Simulation summary

In the lab, GeS2 (amorphous) shows a Debye temperature of 170 K (low-temperature limit). According to WC, tetragonal germanium(IV) sulfide in I-42d, tetragonal has an elastic tensor component C33 of 46.95 GPa, an elastic tensor component C44 of 29.60 GPa, a Poisson's ratio (Hill) of 0.215, a longitudinal sound velocity vl (polycrystalline) of 3.639 km s⁻¹, a transverse sound velocity vt of the polycrystalline aggregate of 2.193 km s⁻¹ and a Debye temperature from elastic wave velocities of 253.2 K.
According to r2SCAN meta-GGA, CdPb4S4Se in R3m, rhombohedral has a formation energy from the elements of -0.67 eV atom⁻¹.
At the GGA-PBEsol level, intermetallic Os2Fe4GaSn in Amm2, orthorhombic shows an electronic DOS in a window of about ±0.2 eV centered on the Fermi energy of 0.951 states/eV per atom, a DOS spin polarization near EF of -13.70 % and a maximum atom-resolved spin moment of 2.209 μ_B.
At the MACE-MPA-0 (machine-learned potential) level, ZnCdHg3S2Te3 in Pm, monoclinic (+0.5% isotropic strain within the (001) plane) shows a cell volume per atom of 31.5 Å^3/atom.
At the r2SCAN+D4 level, Mg6SeS2Te3 in P31m, trigonal (+1% isotropic strain within the (0001) plane) shows a cell volume per atom of 28.4 Å^3/atom.
At the HSE06+D3(BJ) level, C13H6F4O4Te in P212121, orthorhombic (remark: without LO-TO splitting) shows a maximum zone-center phonon frequency (no LO-TO splitting) of 3276 1/cm.
At the r2SCAN+D3(BJ) level, C5H4P2O3Se2 in P-1 (at 2 GPa) (remark: doubtful) shows a conduction-band effective mass of 2.14 m_0.
At the rev-vdW-DF2 level, the hafnium zirconium selenide HfZr2Se6 in P-31c, trigonal (remark: doubtful: the gap is so narrow that the bands may be inverted) shows a conduction-band effective mass of 0.42 m_0.
At the BEEF-vdW level, Hf3Zr3Ge2Si in P-62m, hexagonal shows a cell volume per atom of 19.9 Å^3/atom.
At the SevenNet-0 (machine-learned potential) level, Ta8Nb2MnMo in I4/mmm shows a lowest Γ-point phonon frequency excluding acoustic modes (imaginary reported as negative) of 51.27 1/cm.
According to r2SCAN+rVV10, SnO (stannous oxide) in P63mc, hexagonal (cell parameters taken from PbO) has an elastic tensor component C11 of 33.12 GPa, an elastic tensor component C12 of 45.03 GPa, an elastic tensor component C13 of 2.24 GPa, an elastic tensor component C33 of 16.04 GPa and an elastic tensor component C44 of 12.70 GPa.
At the r2SCAN meta-GGA level, zinc aluminate spinel in Fd-3m, cubic (-0.5% [110] uniaxial strain) (remark: doubtful) shows a directionally averaged hole effective mass (harmonic mean) of 0.938 m_0.
At the DFT-LDA level, the vanadium telluride V2Te9 in C2/c, monoclinic (remark: doubtful: it includes the strain energy of another functional's geometry) shows a formation energy from the elements of -0.08 eV atom⁻¹.
According to r2SCAN meta-GGA, MoAs2 (molybdenum diarsenide) in C2/m, monoclinic (+1% isotropic strain within the (010) plane) has a maximum first-shell Mo–neighbour separation r_max of 3.305 Å and a perpendicular strain ε⊥ along the (010) normal of -0.643 %.
According to HSE06+D3(BJ), C5H8NO3PS in P21/c, monoclinic (remark: doubtful) has a directionally averaged hole effective mass (harmonic mean) of 5.498 m_0.
At the GGA-PBEsol level, intermetallic WMoNi2 in P4/mmm, tetragonal (cell parameters taken from WMoRu2) shows a compression modulus of 153 GPa.
According to r2SCAN meta-GGA, the lanthanum nickel copper silicide La2Ni4CuSi3 in P-4m2, tetragonal (-1% isotropic strain within the (110) plane) has a cell volume per atom of 16.0 Å^3/atom.
At the r2SCAN meta-GGA level, intermetallic TaVNi12Ga2 in I4/mmm, tetragonal (remark: doubtful: the average over energy may be far from the value at the Fermi level itself, and can even change the other way) shows an electronic DOS in a window of about ±0.4 eV centered on the Fermi energy of 0.550 states/eV per atom.
In the lab, C20H10N2 (P-1) at ambient pressure shows a volume of 10.24 Å³/atom (100 K, diffraction). According to HSE06+D3(BJ), C20H10N2 in P-1, triclinic (at 3 GPa) has a cell volume per atom of 8.7 Å^3/atom.
As measured, HgSe (F-43m) has a band gap of 0.0 eV (zero-gap material). At the PBE0@PBE level, cinnabar-type HgSe in P3221 shows a theoretical Eg^dir of 2.040 eV.
According to GGA-PBEsol, the barium lead titanium oxide Ba2PbTiO6 in Fm-3m, cubic (+2% isotropic strain within the (001) plane) has a mass density of 7.240 g/cm3, a ⟨dNN⟩ of 2.177 Å, a smallest first-neighbour distance of oxygen of 1.935 Å, a maximum first-shell O–neighbour separation r_max of 2.204 Å and a perpendicular strain ε⊥ along the (001) normal of -1.220 %.
At the GAM level, the gold aluminum gallium oxide Au2AlGaO4 in R-3m, rhombohedral shows a compression modulus of 139 GPa.
According to TM, LaAu2Li2 in I4/mmm (-1.6% biaxial strain in the (001) plane) has an electronic DOS in a window of about ±0.2 eV centered on the Fermi energy of 0.472 states/eV per atom, a ΔE vs. the undeformed cell of 3.180 meV atom⁻¹ and a mean in-plane stress σ∥ (positive = tensile) of -1.475 GPa.
At the MACE-MPA-0 (machine-learned potential) level, Mg5SSe4 in Immm shows a lowest Γ-point phonon frequency excluding acoustic modes (imaginary reported as negative) of 84.48 1/cm.
According to DFT-LDA, Mg2Ge2P3As in Amm2 (P1 order with 50% unlike pairs) has an electronic DOS in a window of about ±0.4 eV centered on the Fermi energy of 0.224 states/eV per atom.
According to WC, Ti4WMn5 in P4/mmm has an electronic DOS in a window of about ±0.2 eV centered on the Fermi energy of 0.881 states/eV per atom, a DOS spin polarization near EF of -28.14 % and a maximum atom-resolved spin moment of 0.839 μ_B.
At the r2SCAN meta-GGA level, Xe (xenon) in Im-3m, cubic (shear strain of +2.4% between the [001] and [110] directions) (remark: doubtful) shows a directionally averaged hole effective mass (harmonic mean) of 2.119 m_0.
According to r2SCAN+D3(BJ), naphthalene (C10H8) (remark: without LO-TO splitting) has a maximum zone-center phonon frequency (no LO-TO splitting) of 3190 1/cm.
According to LAK, the barium zirconium titanium oxide Ba3ZrTi2O9 in Amm2, orthorhombic has a conduction-band effective mass of 0.75 m_0.
In experiments on AsSb (R3m), the band gap is 0 eV (metallic, no gap). At the HSE06+D3(BJ) level, AsSb in C2/m shows a theoretical electronic band gap of 0.00 eV.
At the HSE06 hybrid DFT level, CsRbAgBi in Ama2 shows a formation energy from the elements of -0.38 eV atom⁻¹.
At the r2SCAN+D3(BJ) level, C16H24Cl2N2O4 in P-1, triclinic (-1% isotropic strain within the (001) plane) shows a ΔE vs. the undeformed cell of 0.181 meV atom⁻¹ and a mean in-plane stress σ∥ (positive = tensile) of -0.324 GPa.